Simulation summary

1. ordered ZnSe0.75Te0.25 (Cm): MACE-MPA-0 (machine-learned potential) formation energy -0.6 eV/atom
2. LiLa2RuO6 (P21/c): GGA-PBEsol (remark: not the ground state) volume 12 Å³/atom; vs experiment: volume 12.20 Å³/atom (diffraction)